Simulation summary

compound & space group & case & observed & method & remark & result \\
\hline
Cu1 La1 Se2 & P2₁/c & - & - & r²SCAN & - & high-frequency dielectric constant ε∞ (r2SCAN) 9.30 \\
Fe1 Ru3 Si4 & P4/mmm & - & - & r²SCAN & - & calculated VBM–CBM gap 0.00 eV \\
Ir2 Ni2 Re1 & C2/m & - & - & r²SCAN & - & total magnetic moment per atom 0.00 μ_B/atom \\
LaYAl2O6 & R32 & - & - & r²SCAN & - & high-frequency dielectric constant 4.16; frequency of the softest optical mode at the Brillouin-zone center -83 cm-1; max. Gamma-point phonon frequency (incl. LO/TO splitting) 772 cm-1 \\
HfO2: monoclinic HfO2 with 1 F, 1 La and 1 O added, and 1 Hf removed, in charge state −2, structure aca6ce & - & - & - & our DFT code (PBEsol) & - & energy relative to the initial configuration 0.32 eV \\
hexagonal Pd₂As & - & (112̄1) surface & - & RPBE & - & adsorption energy of atomic hydrogen at the GGA-RPBE level -0.16 eV; adsorption energy of atomic sulfur at the GGA-RPBE level -0.30 eV; DFT-RPBE ΔΔE_ads(H − S) 0.14 eV \\
Si:Ga (N_Ga = 10^19.84 cm⁻³, T_growth = 880 °C) & - & - & - & VASP (PBEsol) & - & log₁₀ of the valence-band hole concentration in cm⁻³ 19.84; log10 of the solubility limit in cm⁻³ 19.84; dopant supersaturation 0.00118 eV \\
Bi1 S3 Sb1 & Pnma & - & - & HSE06 & - & calculated minimum direct band gap 1.92 eV \\
Cr1 Fe1 K4 O8 & P2₁/m & neutral O-site vacancy, O-rich & - & r²SCAN & - & ΔEf 1.59 eV \\
Cu2 Ge2 La1 & I4/mmm & - & - & r²SCAN & - & V/N 18.1 Å^3/atom \\
4H-SiC with aluminum doping of 10^17.7 cm⁻³ for a growth temperature of 1300 °C and an anion share of 0.8 & - & - & - & HSE06 defect energies in mass action & - & log₁₀ of the valence-band hole concentration in cm⁻³ 16.84; dopant supersaturation -0.654 eV \\
La1 Pt1 Si1 & I4₁md & - & - & r²SCAN & - & formation enthalpy -1.25 eV atom⁻¹ \\
Ca5 Sb3 & P6₃/mcm & - & - & GGA-PBE & - & total magnetic moment per atom 0.10 μ_B/atom \\
Ca3 Cd1 Ni8 & R3̄m & - & - & r²SCAN & - & crystallographic density Dx 6.38 g/cc; ΔE vs. competing phases 46 meV atom⁻¹; cohesive energy Ec 3.81 eV atom⁻¹; electronic density of states at the Fermi level N(EF) 0.71 per eV per atom \\
InAs: InAs with 4 As added, in charge state +1, structure 5ea8c6 & - & - & - & our DFT code (PBEsol) & - & energy relative to the initial configuration 0.59 eV \\
Ge3 N6 W1 & P3̄1m & no spin & - & r²SCAN+rVV10 & - & crystallographic density Dx 6.78 g/cc; cohesive energy Ec 5.12 eV atom⁻¹ \\
HO–Si(O)–O–Si–OH dimers at +1% strain & - & - & - & VASP (PBE, half hole) & - & O 1s core-level shift 0.47 eV; shift in 2p binding energy of the Si atom on the left 1.94 eV; Si 2p core-level shift of the right atom 1.60 eV \\
Ba1 H4 Rb2 & I4̄2d & - & - & HSE06 & - & calculated minimum direct band gap 3.94 eV \\
Cr1 O3 Sr1 & P4/mmm & - & - & r²SCAN+U & - & formation enthalpy -2.63 eV atom⁻¹ \\
4H-SiC, doped with 10^19.65 cm⁻³ Al, grown at 2000 °C with anion share 1 and 10^−1 bar of hydrogen, annealed at 1200 °C & - & - & - & VASP (PBEsol with hybrid band edges) & hydrogen from H2 or its compound with the anion, whichever gives it the lower chemical potential & log₁₀ of the valence-band hole concentration in cm⁻³ 17.24; common logarithm of the compensating charge per cubic centimetre 16.71; log10 of the solubility limit in cm⁻³ 20.11; dopant supersaturation -0.343 eV \\
Sn2P2Se6 & Pc & - & Sn2P2Se6 (phase not stated): density 5.11 g/cm³ (monoclinic) & r²SCAN+rVV10 & - & crystallographic density Dx 4.90 g/cc; ΔE vs. competing phases 9 meV atom⁻¹; cohesive energy Ec 3.32 eV atom⁻¹ \\
La2Ni5C3 & P4/mbm & (100) surface, no spin & - & r²SCAN & - & γ_surf 1.91 J/m^2 \\
Mg1 Nd2 O6 Ti1 & P2₁/c & (112) surface & - & r²SCAN & - & γ_surf 1.34 J/m^2 \\
H2 K1 O4 V1 & Fdd2 & - & - & HSE06 & - & calculated VBM–CBM gap 5.40 eV \\
Br4 Cs2 F2 Pd1 & I4/mmm & (310) surface & - & r²SCAN+rVV10 & - & γ_surf 0.27 J/m^2 \\
F7 La1 Pb2 & I4/mmm & - & - & HSE06 & - & calculated minimum direct band gap 6.11 eV \\
CuAsO4 & C2/c & - & - & r²SCAN+rVV10 & - & crystallographic density Dx 4.31 g/cc; ΔE vs. competing phases 79 meV atom⁻¹; cohesive energy Ec 4.09 eV atom⁻¹ \\
H1 Na1 & P6₃/mmc & - & H1 Na1 (Fm-3m): formation enthalpy -14 kcal/mol (298 K) & r²SCAN & - & formation enthalpy -0.27 eV atom⁻¹ \\
Be1 Cu2 Se4 Si1 & I4̄2m & - & - & the study of doping limits (r²SCAN, against HSE06's band edges) & - & CBM energy minus n-type Fermi-level pinning energy 1.34 eV; p-type doping limit relative to the valence band maximum -0.09 eV; larger of the doping-limit offsets EC − E_lim(n) and E_lim(p) − EV 1.34 eV \\
Al2 Np1 & Fd3̄m & - & - & r²SCAN & - & formation enthalpy -0.44 eV atom⁻¹ \\
P1 Pb1 Zr2 & R3̄m & - & - & r²SCAN+rVV10 & - & formation enthalpy -0.93 eV atom⁻¹ \\
Mo1 N1 Ta1 & P4/nmm & - & volume 12.34 Å³/atom (diffraction) & r²SCAN & - & V/N 12.3 Å^3/atom \\